Simulation summary

Measurements on unstrained MoTe2 (P63/mmc) find a band gap of 1.0 eV (single crystal, resistivity versus temperature). HSE06 hybrid DFT gives 2H-MoTe2 (P63/mmc) (+2% uniaxial strain along [0001], other dimensions held) a calculated energy band gap of 1.3 eV.
In experiments on NaYS2 (R-3m), the band gap is 4.01 eV (doped, band edge in photoluminescence excitation). DSH predicts that NaYS2 (I41/amd) has a calculated energy band gap of 3.7 eV.
HSE06+D3(BJ) predicts that HfTi$_2$S$_6$ (P$\bar{3}$1m, trigonal) (-1.5% biaxial strain in the (0001) plane) has a calculated energy band gap of 0.6 eV.
r2SCAN meta-GGA gives AlGa3P2N2 (I4/mmm) a calculated energy band gap of 0.0 eV.
PBEsol+DMFT gives TiNi$_2$P$_2$ (I4/mmm, tetragonal) a calculated energy band gap of 0.0 eV.
HSE06 hybrid DFT gives Rb$_2$TeF$_4$Br$_2$ (I4/mmm, tetragonal) a calculated energy band gap of 3.2 eV.
HSE06 hybrid DFT gives PbFCl-type SrFI (on the lattice of BaFI) a calculated energy band gap of 5.1 eV.
r2SCAN+D3(BJ)-ATM predicts that ReMoS3Te (P3m1) (at 1.5 GPa) has a calculated energy band gap of 0.0 eV.